Simulation summary

| Compound | Symmetry | Functional | B_0 [GPa] | measured |
|---|---|---|---|---|
| ZrTiSi2 (zirconium titanium silicide) | Amm2, no. 38 | HSE06 hybrid DFT | 155 | - |
| MgCdHgS3 | P-4m2 | PET-OMAD-S (machine-learned potential) | 58 | - |
| Ba4CuZn intermetallic | P4/mmm, no. 123 | DFT (PBEsol) | 17 | - |
| AgAlCl3Br | P1, no. 1 | DFT-LDA | 16 | - |
| Zn2SiO4 (zinc silicate) | I-42m, no. 121 | MACE-MPA-0 (machine-learned potential) | 100 | - |
| TiAuZnAl intermetallic | Pmmm, no. 47 | DFT (PBEsol) | 135 | - |
| Ca2Ru intermetallic | Fm-3m, no. 225 | DFT (PBEsol) | 42 | - |
| NbTi3C4 (niobium titanium carbide) | Pmmm, no. 47 | MACE-MPA-0 (machine-learned potential) | 283 | - |
| Ga3AsBi2 | Cmc21 | PET-OMat-S (machine-learned potential) | 40 | - |
| Ag3As (silver arsenide) | Pmmn, no. 59 | MACE-MPA-0 (machine-learned potential) | 76 | - |
| CsGeSe3 | P-1, no. 2 | PET-MAD-S 1.6+D3(BJ) (machine-learned potential) | 16 | - |
| Sc6Sn2O (scandium tin oxide) | P-3m1, no. 164 | DFT (PBEsol) | 88 | - |
| TiWNiAl | F-43m | optB88-vdW | 169 | - |
| HfTiO4 (hafnium titanate) | I41/amd, no. 141 | PET-OMAD-S (machine-learned potential) | 201 | HfTiO4 (columbite-type (alpha-PbO2), disordered cations, Pbcn): bulk modulus 147 GPa (ceramic, 300 K, high-pressure x-ray diffraction) |
| KZn2BO3Br2 | R32 | SevenNet-0 (machine-learned potential) | 27 | - |
| Sr2Ni3P4 (strontium nickel phosphide) | P-4m2, no. 115 | PET-OMat-S (machine-learned potential) | 95 | - |